* Cs2MgH4 (cesium magnesium hydride) (I4/mmm, tetragonal), +1.6% uniaxial deformation along [100]: HSE06 hybrid DFT volume per atom 19.9 Å³ per atom [measured: unstrained Cs2MgH4 (Pnma): volume 23.59 Å³/atom (diffraction)]